First-principles data

According to r2SCAN meta-GGA, Li2PbSiO4 (Pmn21, no. 31) has an atomic volume of 12 A^3/atom. According to DFT (PBE), Li2MgSn2 (I4/mmm, no. 139) has a formation energy from the elements of -0.3 eV/atom. At the r2SCAN meta-GGA level, KZn(SO4)Cl (P21, no. 4) shows a density ρ of 2.77 g cm⁻³, an energy relative to the most stable decomposition products of -13 meV atom⁻¹ and an E_coh of 4.01 eV/atom. According to r2SCAN meta-GGA, Y4BCF4 (P-3m1, no. 164) has an ωp,mid/ωp,min of 10.7. According to r2SCAN meta-GGA, Ca(ClO2)2 (C2/m) has a total magnetic moment per atom of 0.0 μB/atom. According to r2SCAN meta-GGA, Cs2LiTbF6 (Fm-3m, no. 225) has a formation energy from the elements of -3.6 eV/atom. According to DFT (PBEsol), CaNiGeH (P4/nmm, no. 129) has a ρph(300 K) along the most conductive axis of 16.46 uOhm cm, a ratio of the resistivity along the least conductive direction to that along the most conductive of 5.35, a resistivity due to phonon scattering at 77 K, calculated with Ziman's formula of 4.15 uOhm cm, a temperature coefficient of resistivity (TCR) due to electron-phonon scattering at room temperature of 0.36 % per K, a Drude scattering time τ at room temperature of 11.2 fs and a DFT-PBEsol intraband plasma frequency of 4.40 eV. According to r2SCAN with independent particles and HSE06's gap, Sr2NbN3 (Cmc21, no. 36) has a high-frequency dielectric constant ε∞ in the independent-particle approximation of 5.21, an Abbe value of 15.1, a spread of the absorption onset energy E_onset between polarisations of 0.13 eV, a theoretical maximum solar cell efficiency for a film 500 nm thick of 0.7 % and an abs. coeff. (589 nm) of 0.00 per μm. According to r2SCAN meta-GGA, Th2Pd (I4/mcm, no. 140) has a Drude plasma frequency calculated with r2SCAN of 3.85 eV, a ρ(300 K) for 8 nm × 8 nm wire from r2SCAN of 64.3 uOhm cm, a ρph(77 K) from Ziman's formula with r2SCAN of 11.49 uOhm cm, a r2SCAN phonon-limited TCR at room temperature of 0.34 % per K, a Drude relaxation time at room temperature (r2SCAN) of 6.5 fs and a r2SCAN electrical resistivity anisotropy ratio (max/min) of 1.06. At the r2SCAN meta-GGA level, Ba2PdH4 (I4/mmm, no. 139) shows a formation energy from the elements of -0.5 eV/atom. According to r2SCAN+rVV10, Nb3TeI7 (P63mc, no. 186) has a density ρ of 6.06 g cm⁻³, an energy relative to the most stable decomposition products of -39 meV atom⁻¹ and an E_coh of 3.68 eV/atom. At the HSE06 hybrid DFT level, LiSnP (R3m, no. 160) shows a calculated electronic band gap of 0.9 eV. According to anisotropic Eliashberg theory in PBEsol, ScIrC (P213) has a superconducting critical temperature Tc (anisotropic Migdal–Eliashberg) of 2.7 K. According to G0W0 from r2SCAN (with r2SCAN's spin-orbit coupling added), TeO2 (P212121, no. 19) has a calculated lowest direct G₀W₀ quasiparticle gap including SOC of 4.73 eV and a smallest vertical gap minus band gap by single-shot GW including spin-orbit effects of 0.13 eV. According to r2SCAN meta-GGA, TaOs (Pmma, no. 51) has a total magnetic moment per atom of 0.0 μB/atom. According to r2SCAN+rVV10, RbN3 (R-3m, no. 166) has a total magnetic moment per atom of 0.0 μB/atom. At the r2SCAN meta-GGA level, Rh2O3 (Pbcn, no. 60) shows an average lattice thermal conductivity κL at room temperature without isotope scattering (Boltzmann transport equation, r2SCAN) of 48.73 W/m·K and a 4-phonon to total scattering rate ratio for heat-carrying modes (phonon BTE, r2SCAN, 300 K) of 2 %. According to phonons alone in PBEsol, at 300 K, CuSe (F-43m, no. 216) has an electron λ_mfp(300 K) of 4.9 nm. At the HSE06 hybrid DFT level, RhTeCl (C2/m) shows a calculated lowest direct bandgap of 1.93 eV. Measurements on it find a band gap of 0.7 eV (295 K, transmission EELS excitation onset). According to r2SCAN+rVV10, Cs4BaI6 (I4/mmm, no. 139) has a static dielectric constant ε0 of 8. According to phonons alone in PBEsol, at 300 K, MgAg5 (P-3m1) has an electron λ_mfp(300 K) of 37.5 nm. According to r2SCAN+rVV10, Cs2CaTe2 (Ibam) has a density ρ of 3.80 g cm⁻³, an energy relative to the most stable decomposition products of 46 meV atom⁻¹ and an E_coh of 3.24 eV/atom. According to r2SCAN meta-GGA, CaNi2Si (Cmcm) has an average interband ε2 from 800 to 2500 nm of 18.9, a ⟨σ_abs⟩/V over the 700–1350 nm band for a small sphere in H₂O of 5.9 μm² per μm³ and a ⟨σ_abs⟩/V over the 400–700 nm band for a small sphere in H₂O of 24.5 μm² per μm³. According to r2SCAN+rVV10, LaOs2Ge2 (I4/mmm, no. 139) has an atomic volume of 19 A^3/atom.